DFT results

ordered TiSi0.5Ge0.5 (C2/m), neutral antisite titanium on the germanium sublattice (TiGe), under +2.4% of biaxial strain in the (001) plane (on the ordered crystal's own axes), 36-atom cell, from the pure elements; WC (remark: doubtful: it includes the strain energy of another functional's geometry); formation energy: -0.26 eV
Pb3SnS4 (Cmmm), neutral missing sulfur atom (VS) (next to 5 Pb and 1 Sn), 32-atom cell; GGA-PBEsol; mean outward shift of the defect site's first shell of neighbours: -0.097 Å; largest shift of a host atom: 0.189 Å
niobium diselenide (P63/mmc), ultrathin sheet, 4 layers; GGA-PBE; density of states within about 0.2 eV of the Fermi level: 0.857 states/eV per atom
Cu4Zr3Si2 (P31m), arsenic-on-silicon substitution (AsSi), 1 in 6; LDA; density of states within about 0.4 eV of the Fermi level: 0.419 states/eV per atom
Zr3GeSi2N8 (Pm); mBJ (remark: doubtful); hole mass (harmonic mean over directions): 2.405 m_e
NiAu (C2/m), (001) surface, 4.3 Å film; GGA-PBEsol; net magnetic moment: 0.28 μB/atom
Cd2BaSb2 (P-3m1), neutral missing barium atom (VBa), 30-atom cell; GGA-PBEsol; density of states within about 0.4 eV of the Fermi level: 0.282 states/eV per atom
InGaSe2 (P63mc), sheet, 2 layers; LDA (remark: doubtful); ionization energy: 5.43 eV
ordered Sn0.2Si0.8C (Imm2); PET-OMAD-S (machine-learned potential); bulk modulus: 193 GPa
MoSeTe (P63mc), ultrathin sheet, 1 layer; PBE+D3(BJ); cleavage energy: 0.62 J/m2
Zn5MgO6 (P3m1), silver-on-zinc substitution (AgZn) (site 2 of 5), 1 in 15; GGA-PBEsol; lattice constant a: 3.254 Å; lattice constant c: 15.66 Å; mean distance from the doped site to its 4 nearest neighbours: 2.211 Å; change in volume per atom: 1.442 %
Pt3SiGe (Cmcm); PW91; density of states within about 0.4 eV of the Fermi level: 0.365 states/eV per atom
wurtzite ZnO (P63mc), (10-10) surface, 11.4 Å film; PW91; electron affinity: 4.84 eV; vs lab value: electron affinity 4.6 eV (single crystal, (10-10) face, sputtered and annealed, extrapolated to time zero after annealing, ARUPS)
NbLiS3 (R-3); LDA; hole mass (harmonic mean over directions): 0.803 m_e
Al2ScP3 (P-6m2), selenium-on-phosphorus substitution (SeP) (next to 6 Al), 1 in 12; GGA-PBEsol (remark: doubtful: the average over energy may be far from the value at the Fermi level itself, and can even change the other way); density of states within about 0.4 eV of the Fermi level: 0.220 states/eV per atom
diamond cubic Si (Fd-3m), (110) surface, 7.7 Å film, hydrogen-capped; HSE; electron affinity: 3.30 eV
AlGa2As2Sb (P3m1), zinc-on-gallium substitution (ZnGa) (next to 1 As and 3 Sb), 5.56% Zn; LDA; calculated gap between filled and empty levels: 0.000 eV
Nb4ZrHf3N8 (P-6m2), oxygen-on-nitrogen substitution (ON) (next to 3 Hf and 3 Nb), 1 in 16; r2SCAN+D3(BJ); density of states within about 0.4 eV of the Fermi level: 0.345 states/eV per atom
4H-germanium(0001) surface, 13.4 Å film, hydrogen-capped; revPBE; calculated band gap: 0.20 eV
YCI (C2/m), ultrathin sheet, 1 layer; MACE-MPA-0 (machine-learned potential) (remark: doubtful: it includes the strain energy of another functional's geometry); formation energy: -0.99 eV/atom
wurtzite CdS (P63mc), neutral S vacancy, 36-atom cell, Cd-rich; GGA-PBE; formation energy: 1.36 eV
W3GeSi5 (Cm), neutral missing silicon atom (VSi) (site 2 of 5), 27-atom cell; GGA-PBE; density of states within about 0.4 eV of the Fermi level: 0.335 states/eV per atom
SnPbSeTe (R3m), neutral antisite lead on the tin sublattice (PbSn), 28-atom cell, from the pure elements; revTPSS (remark: doubtful: it includes the strain energy of another functional's geometry); formation energy: -0.12 eV
SnZr2GeO8 (I-42m); r²SCAN; bulk modulus: 216 GPa
monoclinic indium germanate(110) surface, 10.6 Å film; HSE06@PBE; electron affinity: 5.62 eV
La3Mg (Pm-3m); MACE-MPA-0 (machine-learned potential); volume: 34.0 Å³/atom
SnSSe (C2/m), ultrathin sheet, 2 layers; PBE+D3(BJ); cleavage energy: 0.34 J/m2
CuAu-I In0.5Al0.5As, neutral missing aluminum atom (VAl), under -2.4% of biaxial strain in the (001) plane, 32-atom cell, from the pure elements; MACE-MPA-0 (machine-learned potential); formation energy: 2.58 eV
alpha-germanium selenide, ultrathin sheet, 1 layer; HSE06@PBE; calculated smallest direct gap: 1.671 eV; vs lab value: GeSe (Pnma): smallest direct gap 1.52 eV (nanostructure, 4 layers, diffuse reflectance)
CoPd (Pmmn); r²SCAN; net magnetic moment: 1.15 μB/atom; vs lab value: CoPd (phase not stated): saturation moment per atom 1.16 μB
PdLi2O2 (Immm), nitrogen-on-oxygen substitution (NO), 4.17% N; r2SCAN+D3(BJ)-ATM; net spin moment of the cell: 1 μB; largest spin moment on one atom: 0.437 μB
SnNiAg2 (P4/nmm), cadmium-on-silver substitution (CdAg) (13-fold site), 12.5% Cd; GGA-PBEsol; density of states within about 0.4 eV of the Fermi level: 0.439 states/eV per atom